Computed values

| Crystal | Symmetry | Functional | Result | experimental value |
|---|---|---|---|---|
| Ca3Ti2O7 | Cmc21 | DFT (PBEsol) | calculated minimum vertical gap between the valence and conduction bands 2.59 eV | band gap = 3.94 eV (single crystal, 300 K, optical absorption) |
| orthorhombic Ag2SiTe2Se | Cmc21, no. 36 | hybrid DFT (HSE06) | calculated minimum vertical gap between the valence and conduction bands 1.45 eV; calculated E_g (with SOC) 1.04 eV | - |
| PbSnTe2 | R-3m | hybrid DFT (HSE06) | calculated minimum vertical gap between the valence and conduction bands 0.72 eV; calculated E_g (with SOC) 0.14 eV | - |
| tetragonal CuBe2GaTe4 | I-42m, no. 121 | hybrid DFT (HSE06) | calculated minimum vertical gap between the valence and conduction bands 2.35 eV; calculated E_g (with SOC) 1.35 eV; density 5.52 g/cc; signed distance to the hull of all other phases (positive above) 20 meV per atom | - |
| tetragonal Cu2BeGeS4 | I-4, no. 82 | hybrid DFT (HSE06) | calculated minimum vertical gap between the valence and conduction bands 2.33 eV; calculated E_g (with SOC) 2.19 eV | - |
| monoclinic Bi2(SeO3)2(SeO4) | C2/c, no. 15 | hybrid DFT (HSE06) | calculated minimum vertical gap between the valence and conduction bands 5.10 eV; calculated E_g (with SOC) 4.53 eV | - |
| perovskite YGaO3 | Pnma, no. 62 | hybrid DFT (HSE06) | calculated minimum vertical gap between the valence and conduction bands 5.83 eV; calculated E_g (with SOC) 5.83 eV; density 6.27 g/cc; signed distance to the hull of all other phases (positive above) 45 meV per atom | - |
| high-temperature tetragonal niobium oxyphosphate | - | hybrid DFT (HSE06) | calculated minimum vertical gap between the valence and conduction bands 5.28 eV; calculated E_g (with SOC) 4.99 eV; density 3.95 g/cc; signed distance to the hull of all other phases (positive above) 22 meV per atom | - |
| kesterite CZTSe | - | hybrid DFT (HSE06) | calculated minimum vertical gap between the valence and conduction bands 0.78 eV; calculated E_g (with SOC) 0.70 eV | band gap = 1.0 eV, band gap = 1.0 eV (direct) |
| monoclinic MnAlCl6 | C2, no. 5 | hybrid DFT (HSE06) | calculated minimum vertical gap between the valence and conduction bands 1.62 eV | - |
| CuHgInTe3 | I-42d | hybrid DFT (HSE06) | calculated minimum vertical gap between the valence and conduction bands 0.64 eV; calculated E_g (with SOC) 0.38 eV | - |
| tetragonal Ca4Al6CrO16 | I-4, no. 82 | hybrid DFT (HSE06) | calculated minimum vertical gap between the valence and conduction bands 4.42 eV; density 2.60 g/cc; signed distance to the hull of all other phases (positive above) -4 meV per atom | - |
| trigonal CaRe2O8 (calcium perrhenate) | P-3m1, no. 164 | hybrid DFT (HSE06) | calculated minimum vertical gap between the valence and conduction bands 5.53 eV | - |
| α-hafnium oxide phosphate | - | hybrid DFT (HSE06) | calculated minimum vertical gap between the valence and conduction bands 6.98 eV | - |
| AgIn2AsTe2 | I-4m2 | hybrid DFT (HSE06) | calculated minimum vertical gap between the valence and conduction bands 0.52 eV; calculated E_g (with SOC) 0.32 eV | - |
| orthorhombic Ca3Hf2O7 | Cmc21, no. 36 | hybrid DFT (HSE06) | calculated minimum vertical gap between the valence and conduction bands 6.26 eV | - |